{"compound": "InAlTe3", "space_group": "P21/c, monoclinic", "method": "HSE06", "calculated band gap [eV]": 1.45}
{"compound": "SrMnSb2", "space_group": "P4/nmm, tetragonal", "method": "BLYP", "remark": "not the ground state", "calculated band gap [eV]": 0.00}
{"compound": "IrRhNi2Al4", "space_group": "P4/mmm, tetragonal", "system": "(110) facet, film thickness 10.4 Å", "method": "HSE06", "calculated band gap [eV]": 0.00}
{"compound": "Ba2AuSe", "space_group": "Cmcm, orthorhombic", "system": "(100) facet, film thickness 11.3 Å", "method": "r2SCAN", "calculated band gap [eV]": 0.00}
{"compound": "RhPtPd4", "space_group": "C2/m", "system": "(001) surface, 8.4 Å film", "method": "r2SCAN", "calculated band gap [eV]": 0.00}
{"compound": "SrMgZn", "space_group": "P4/nmm, tetragonal", "method": "HSE06", "calculated band gap [eV]": 0.00}
{"compound": "SrCaAuAg", "system": "(110)-oriented film, film thickness ~8 Å", "method": "HISS", "calculated band gap [eV]": 0.00}
{"compound": "Ag2ZnSiO4", "space_group": "I-4, tetragonal", "system": "(100) facet, film thickness 7.4 Å", "method": "LDA", "calculated band gap [eV]": 0.80}
{"compound": "ordered Sn0.5Ge0.5S0.75Se1.25", "space_group": "Pm, monoclinic", "method": "HSEsol", "calculated band gap [eV]": 0.97}
{"compound": "SrRh2As2", "space_group": "I4/mmm", "system": "(101) surface, 7.6 Å film", "method": "HISS", "calculated band gap [eV]": 0.00}
{"compound": "SrRu2O6", "space_group": "P63/mcm, hexagonal", "system": "(10-11) facet, film thickness 4.1 Å", "method": "PBEsol", "calculated band gap [eV]": 0.15, "experimental value": "bulk SrRu2O6 (P-31m): band gap = 0.4 eV (single crystal, 10 K, Ru L3 RIXS)"}
{"compound": "Ni8P", "space_group": "I4/mmm, tetragonal", "system": "(101) facet, film thickness 9.4 Å", "method": "HSE06", "calculated band gap [eV]": 0.00}
{"compound": "Cs2Tl3I4Br", "space_group": "C2/m, monoclinic", "method": "HSE06", "calculated band gap [eV]": 3.54}
{"compound": "Zr5NbB4C", "space_group": "C2/m", "method": "r2SCAN+SOC", "calculated band gap [eV]": 0.00}
{"compound": "lithium aluminum disulfide (LiAlS2)", "space_group": "I-42d, tetragonal", "method": "AM05", "calculated band gap [eV]": 3.54}
{"compound": "Nb2FePtSn2", "space_group": "I-42d, tetragonal", "method": "HSE06", "calculated band gap [eV]": 1.09}